DFT results

According to PBE+U, Rb₂CdCoF₆ in Cmmm has a volume of 16.5 Å³/atom.

At the PBEsol level, Li₂TaNbO₆ in R3̄ shows a volume of 10.7 Å³/atom.

At the PBE level, Cr₃SiO₈ in Pmmm shows a volume of 9.3 Å³/atom.

According to rev-vdW-DF2, NbTaSeTe3 in P3m1 has a volume of 25.7 Å³/atom.

According to PBE, NiPt in P2 (+0.8% uniaxial strain along [001]) has a volume of 13.5 Å³/atom.

At the r2SCAN+rVV10 level, NaMg₂As₂ in R3̄m shows a volume of 23.0 Å³/atom.

According to PBE, La2Au3Sb in Pmm2 has a volume of 26.0 Å³/atom.

At the PBEsol level, InAl3N4 in Cm (+3% uniaxial strain along [010]) shows a volume of 11.8 Å³/atom.

According to PBEsol, CuPt-type InGaAs₂ (+1.5% uniaxial strain along [0001]) has a volume of 25.8 Å³/atom.

According to PBEsol, GaSb-I has a volume of 28.6 Å³/atom.

According to PBEsol, BaSrZr₂O₆ in P4/mmm has a volume of 14.3 Å³/atom.

According to MACE-MPA-0 (machine-learned potential), Mn₃Fe₃O₈ in R3̄m (remark: not the ground state) has a volume of 11.9 Å³/atom.

According to PBE+D3(BJ), Rb₂FBr in P4/mbm (at 8 GPa) has a volume of 23.3 Å³/atom.

According to PET-OMat-S (machine-learned potential), In₈NAs₄Sb₃ in P3m1 has a volume of 30.4 Å³/atom.

At the PBE+D3 level, wurtzite CdTe in P6₃mc shows a volume of 35.0 Å³/atom. In experiments on CdTe (F-43m), the volume is 34.01 Å³/atom (diffraction).

According to PBE, Hg2O in Pn-3m has a volume of 24.4 Å³/atom.